r2SCAN+rVV10 gives La2RuCuC in P4/mmm, no. 123 a calculated VBM–CBM gap of 0.00 eV.
HSEsol predicts that Hf2PdSi2 in Immm, no. 71 has a calculated VBM–CBM gap of 0.00 eV.
HSE06 predicts that ZrRhPdAu in Pmmm, no. 47 (uniaxially strained by +1.6% along [010]) has a calculated VBM–CBM gap of 0.00 eV.
HSE12 gives Ba6Sr2MgCa3 in Imm2, no. 44 (uniaxially strained by -0.75% along [100]) a calculated VBM–CBM gap of 0.00 eV.
r2SCAN+SOC predicts that SrLaSbS in R3m, no. 160 has a calculated VBM–CBM gap of 0.33 eV.
HISS gives Zr3AlC2 in P6_3/mmc, no. 194 (in the unit cell of Ti3AlC2) a calculated VBM–CBM gap of 0.00 eV.
PBEsol gives Ge2BiGaTe5 in Cm, no. 8 (remark: doubtful: the gap is so narrow that the bands may be crossed or inverted) a calculated VBM–CBM gap of 0.05 eV.
HSE06 predicts that Al3P2Sb in Imm2, no. 44 has a calculated VBM–CBM gap of 1.30 eV.
SCAN0 predicts that CsCaP in P4/nmm, no. 129 (biaxially strained by -0.5% in the (001) plane) has a calculated VBM–CBM gap of 3.21 eV.
DD-r2SCANH gives K2CdSiTe4 in I-42m, no. 121 (strained +1.2% in shear between [110] and [001]) a calculated VBM–CBM gap of 2.28 eV.
HSE06 predicts that hexagonal zinc(II) sulfide (strained +6.75% in shear between [0001] and [11-20]) has a calculated VBM–CBM gap of 3.17 eV. When unstrained ZnS (2H, P63mc) is measured, the band gap is 3.91 eV (2 K, gap at Gamma).
LDA predicts that GaZn5 in P-3m1, no. 164 (in the unit cell of GaAl5) has a calculated VBM–CBM gap of 0.00 eV.
PBEsol predicts that cubic dimagnesium silicide (biaxially strained by +1.5% in the (110) plane) (remark: doubtful: the gap is so narrow that the bands may be crossed or inverted) has a calculated VBM–CBM gap of 0.04 eV. As measured, unstrained Mg2Si (cubic, Fm-3m) has a band gap of 0.77 eV.
HISS gives Sc3Y2GaN6 in P-6m2, no. 187 a calculated VBM–CBM gap of 2.83 eV.
HSE06 predicts that Sc2YAl2N5 in R3m, no. 160 ((0001) plane strained biaxially by +3%, remaining dimensions unchanged) has a calculated VBM–CBM gap of 1.29 eV.
LDA predicts that InBiO3 in R-3, no. 148 (at a pressure of 2 GPa) has a calculated VBM–CBM gap of 1.72 eV.
r2SCAN gives Zn4HgSTe4 in R3m, no. 160 a calculated VBM–CBM gap of 0.21 eV.
HSEsol predicts that zinc-blende BeS in F-43m has a calculated VBM–CBM gap of 3.95 eV. Measurements on it find a band gap of 5.5 eV.
TASK gives BaMgGaSn2 in I-4m2, no. 119 a calculated VBM–CBM gap of 0.00 eV.
HSE06 gives Zr4SeS in P-6m2, no. 187 a calculated VBM–CBM gap of 0.00 eV.
r2SCAN gives VIr in P2_1/m, no. 11 a calculated VBM–CBM gap of 0.00 eV.
HSE06 gives Mg2Cd3S5 in Imm2, no. 44 (biaxially strained by -1% in the (100) plane) a calculated VBM–CBM gap of 2.84 eV.
HSE12s gives Sc6TaNbO2 in Fm-3m a calculated VBM–CBM gap of 0.00 eV.
B3PW91 predicts that HfSiO4 in I41/amd (+1.5% uniaxial strain along [001], other dimensions held) has a calculated VBM–CBM gap of 7.38 eV. Experimentally, unstrained HfSiO4 (amorphous) has a band gap of 6.0 eV.
mBEEF gives cinnabar-type mercury oxide a calculated VBM–CBM gap of 1.31 eV. Measurements on HgO (Pnma) find a band gap of 2.19 eV (powder, photoconductivity).
optB88-vdW gives PtPbPO6 in P312, no. 149 a calculated VBM–CBM gap of 0.00 eV.
PBEsol predicts that Ga6AlP3Bi4 in R3m, no. 160 has a calculated VBM–CBM gap of 0.00 eV.
r2SCAN+SOC gives luzonite Cu3AsS4 a calculated VBM–CBM gap of 0.00 eV. Experiment gives it a band gap of 1.2 eV.
SCAN+rVV10 predicts that Os2B3 in P6_3/mmc, no. 194 has a calculated VBM–CBM gap of 0.00 eV.
SCAN gives CuNi2Si in I4/mcm, no. 140 (in the unit cell of PtNi2Si) a calculated VBM–CBM gap of 0.00 eV.
AM05 predicts that Sn2AlTaO6 in R-3, no. 148 has a calculated VBM–CBM gap of 1.83 eV.
rMGGAC predicts that Li2Sr2PSb in P-6m2, no. 187 (in the unit cell of Li2Sr2PAs) has a calculated VBM–CBM gap of 1.51 eV.